Calculated properties

r2SCAN+rVV10 gives Pt3Ga7 (Im-3m) a mass density of 10.59 g cm⁻³, a cohesion energy of 4.51 eV/atom and a density of states at the Fermi level of 0.23 per eV per atom. GGA-PBEsol predicts that Rh3Te8 (P2/m) has a cell volume per atom of 24.9 Å^3/atom. VASP (PBEsol with hybrid band edges) gives WSe2 containing 10^20.54 Nb atoms/cm³, grown at 1100 °C and anion richness 0.6 (0 = anion-poor, 1 = anion-rich) (remark: an upper limit) a base-10 logarithm of the compensating charge per cubic centimeter of 12. r²SCAN predicts that YRu2P2 (I4/mmm) has a formation enthalpy of -1.13 eV/atom. GGA-PBE gives the (100) surface plane of BaGa4 (I4/mmm) a work function Φ of 3.51 eV. Our DFT code (PBEsol) predicts that Si: silicon with 1 Pt and 3 H added, in charge state +1, structure 861614 has an energy relative to the starting structure of -0.89 eV. GGA-PBE gives the (001) surface plane of Ba2Si (Pnma) a work function Φ of 2.06 eV. r²SCAN gives Ca2Rh2Al (Immm) a formation enthalpy of -0.67 eV/atom. r²SCAN predicts that ReP2 (Pnnm) has a mass density of 9.03 g cm⁻³, an energy relative to competing phases of 88 meV per atom and a density of states at the Fermi level of 0.39 per eV per atom. In experiments on ReP2 (phase not stated), the density is 8.33 g/cm³. r²SCAN gives Mn4Cu3As4 (P-42m) a formation enthalpy of -0.30 eV/atom. r²SCAN gives MgZrTeO6 (P321) a cell volume per atom of 11.6 Å^3/atom. an optimally tuned hybrid (PBE-based, with a spin-orbit correction) gives BiCl3 (P-3) a calculated energy difference ΔE_g between the smallest direct and fundamental band gaps using the optimally tuned (OT) hybrid of 0.27 eV. r²SCAN predicts that ScIr4In4 (P-3m1) has a net magnetization of 0.00 μB per atom. r2SCAN+rVV10 gives RhH2 (Fm-3m) a calculated VBM–CBM gap of 0.00 eV. r²SCAN predicts that Rb4MgCdO4 (I222) has a net magnetization of 0.00 μB per atom. r2SCAN+rVV10 predicts that LiBi2Th4Te3 (R-3m) has a cell volume per atom of 31.6 Å^3/atom. r²SCAN gives UCo2GeSi (I4mm) a calculated VBM–CBM gap of 0.00 eV. GGA-PBEsol predicts that CaHPO4 (C2) has a mass density of 2.99 g cm⁻³. Measurements on CaHPO4 (monetite, P-1) find a density of 2.929 g/cm³ (synthetic). r²SCAN gives Li3ZnInS4 (Pmn21) a net magnetization of 0.00 μB per atom. r²SCAN predicts that Tl2Re3Se6 (C2/c) has a cell volume per atom of 24.6 Å^3/atom. Experimentally, Tl2Re3Se6 (C2/c) has a volume of 23.44 Å³/atom (diffraction). GGA-PBE predicts that the (100) surface plane of rock-salt ThC (Fm-3m) has a work function Φ of 2.88 eV. HSE predicts that CuScS2 (P3m1) has a calculated VBM–CBM gap of 1.86 eV. In experiments on it, the band gap is 2.05 eV (powder, diffuse reflection spectroscopy). PBE0 predicts that LiBiZrF8 (I-4) has a formation enthalpy of -3.25 eV/atom. B3LYP-D3(BJ) predicts that (HF)(HBr)3(H2O) as modeled has a greatest H-F bond lengthening of 5.25 pm. GGA-PBEsol predicts that Pd6As2Te (P-62m) has a net magnetization of 0.00 μB per atom. r²SCAN predicts that Ni2Si (Pnma) has a cell volume per atom of 10.7 Å^3/atom. In the lab, Ni2Si (Pnma) shows a volume of 10.92 Å³/atom (diffraction). r²SCAN gives the (01-11) surface of BeAl2O4 (P-3m1) (remark: may be polar) a specific surface energy of 2.19 J/m². r2SCAN+rVV10 gives Zr11Te8 (C2/m) a mass density of 6.60 g cm⁻³, an energy relative to competing phases of 49 meV per atom, a cohesion energy of 5.40 eV/atom and a density of states at the Fermi level of 0.57 per eV per atom. r²SCAN predicts that Mg3ZnO4 (P4/mmm) has a formation enthalpy of -2.62 eV/atom. r²SCAN gives CaB2O4(I) a calculated VBM–CBM gap of 5.97 eV. BEEF-vdW predicts that Li4Ca3O5 (R-3m) has a net magnetization of 0.00 μB per atom. RPBE gives the (10-11) surface of LaNiCu (P-6m2) a dissociative adsorption barrier of gas-phase NH3 (RPBE) of 0.38 eV, a dissociation barrier of adsorbed NH3 (RPBE) of 0.85 eV, a DFT-RPBE transition state energy for dissociative chemisorption of NH3 of 0.38 eV, a ΔE_ads of undissociated NH3 at the RPBE level of -0.47 eV and a DFT-RPBE energy of side-by-side NH3 dissociation products of -0.69 eV.